{"formula": "Zn₅S₂Se₂Te", "sg": "R3m", "xc": "SG4", "remark": "doubtful: the gap is so narrow that the bands may be inverted", "directionally averaged hole effective mass (harmonic mean) [m₀]": 0.253}
{"formula": "HfTaAl2", "sg": "Cmmm", "xc": "LDA", "ΔHf [eV/atom]": -0.29}
{"formula": "NbTaBaO₆", "sg": "Cm", "case": "uniaxially strained by +0.75% along [001]", "xc": "r²SCAN+SOC", "theoretical smallest valence-to-conduction band gap at the same k-point [eV]": 4.211}
{"formula": "Mg2CdZn2Te5", "sg": "Imm2", "xc": "PET-OMat-S (machine-learned potential)", "volume per atom [Å3/atom]": 32.9}
{"formula": "TaNSe", "sg": "C2/m", "xc": "PBEsol", "frequency of the lowest Γ-point optical mode (negative values denote imaginary frequencies) [cm⁻¹]": 29.24}
{"formula": "ScCo4Au", "sg": "F-43m", "xc": "PBEsol", "total magnetic moment per atom [μB/atom]": 0.92}
{"formula": "Li₂RbF₃", "sg": "I4/mmm", "xc": "PBEsol", "mass per unit volume [g/cm^3]": 3.568, "avg. NN distance rNN [Å]": 2.067, "a [Å]": 3.849, "cell length c [Å]": 9.821, "mean bond length between the Rb site and its 8 nearest neighbours [Å]": 2.896}
{"formula": "AlCu₂Pt", "sg": "P2/m", "xc": "HSEsol", "density of states within about 0.2 eV of the Fermi energy [states/eV per atom]": 0.235, "⟨vF⟩ [10⁵ m/s]": 8.674}
{"formula": "Cd₆S₅Se", "sg": "Pmm2", "xc": "PBEsol", "remark": "doubtful", "average high-frequency dielectric constant": 6.703, "average κL at 300 K [W/m·K]": 8.770, "mean κ_lat of the monoisotopic crystal at T = 300 K [W/m·K]": 9.006, "zero-frequency electronic refractive index (directional average)": 2.589}
{"formula": "Ga₂CdTe₂Se₂", "sg": "C2", "xc": "PBEsol", "ΔHf [eV/atom]": -0.45}
{"formula": "Hf4ZnGa", "sg": "I422", "xc": "PBEsol", "compression modulus [GPa]": 121}
{"formula": "Cd₄S₃Te", "sg": "Cm", "xc": "r²SCAN", "remark": "without LO-TO splitting", "top zone-centre optical mode [cm⁻¹]": 278}
{"formula": "ZnLiNO₄", "sg": "I-4", "xc": "SevenNet-l3i5+D3(BJ) (machine-learned potential)", "shear modulus (VRH average) [GPa]": 26.61, "Hill-averaged Young's modulus [GPa]": 71.23, "elastic tensor component C11 [GPa]": 117.7, "elastic tensor component C12 [GPa]": 49.58, "elastic tensor component C13 [GPa]": 61.18, "elastic tensor component C33 [GPa]": 86.52}
{"formula": "Al₆N₂P₂SbAs", "sg": "P1", "xc": "HSE06", "remark": "doubtful: it includes the strain energy of another functional's geometry", "formation energy referenced to the Cm phases of Al₃NPSb and Al₃NPAs [meV per atom]": 9.632}
{"formula": "ZrTiTe4", "sg": "P2/m", "xc": "r²SCAN+D3(BJ)", "density of states within about 0.2 eV of the Fermi energy [states/eV per atom]": 0.302}
{"formula": "RuB", "sg": "P6₃/mmc", "xc": "SOGGA", "ΔHf [eV/atom]": -0.30}
{"formula": "SnPdSe₃", "sg": "C2/m", "xc": "optB88-vdW", "theoretical Eg [eV]": 0.52}
{"formula": "PdRb₂F₅", "sg": "P4/mmm", "case": "ε_biax = -2.4% in the (100) plane", "xc": "PBEsol", "remark": "without LO-TO splitting", "top zone-centre optical mode [cm⁻¹]": 590}
{"formula": "B2 GaCo", "sg": "Pm-3m", "xc": "LDA", "volume per atom [Å3/atom]": 11.1, "expt.": "volume 11.98 Å³/atom (diffraction)"}
{"formula": "AlGaAs₂", "sg": "Pmc2₁", "xc": "SCAN", "remark": "doubtful: it includes the strain energy of another functional's geometry", "ΔHf [eV/atom]": -0.48}
{"formula": "Ga₅AlCo₄Rh₂", "sg": "I4/mmm", "xc": "PBEsol", "remark": "without LO-TO splitting", "top zone-centre optical mode [cm⁻¹]": 346}
{"formula": "AlGaIn₅AsSb₆", "sg": "Cm", "xc": "PBEsol", "ΔHf [eV/atom]": -0.09}
{"formula": "GaRbH₄", "sg": "F-43m", "case": "+1% equibiaxial strain in (111), other strain components zero", "xc": "r²SCAN", "strain energy [meV per atom]": 0.257, "average in-plane stress (σxx + σyy)/2 (tensile > 0) [GPa]": 0.229}
{"formula": "GeSi3", "sg": "P-4m2", "case": "+1.5% shear strain between [100] and [001]", "xc": "PBEsol on HSE06 bands+SOC", "remark": "doubtful", "isotropically averaged electron mobility μe at 300 K [cm²/Vs]": 1886, "μh (300 K, directional average) [cm²/Vs]": 1709}